First-principles data

DFT-HSE06 run on cubic RhSn2 (Fm-3m, no. 225) (remark: without LO-TO splitting) finished: highest phonon wavenumber at q = 0 (without LO–TO splitting) = 165 cm-1
DFT-HSE06 run on tetragonal MoS2 (P4_2/mnm, no. 136) (remark: without LO-TO splitting) finished: highest phonon wavenumber at q = 0 (without LO–TO splitting) = 487 cm-1; vs measured: MoS2 (P63/mmc): highest zone-centre phonon 470 cm⁻¹ (300 K, infrared reflectivity)
DFT-PBEsol run on orthorhombic NbTiSi (Fmmm, no. 69) (remark: without LO-TO splitting) finished: highest phonon wavenumber at q = 0 (without LO–TO splitting) = 439 cm-1
DFT-PBEsol run on MgHg2Zn2Se5 (I-4m2) (remark: without LO-TO splitting) finished: highest phonon wavenumber at q = 0 (without LO–TO splitting) = 309 cm-1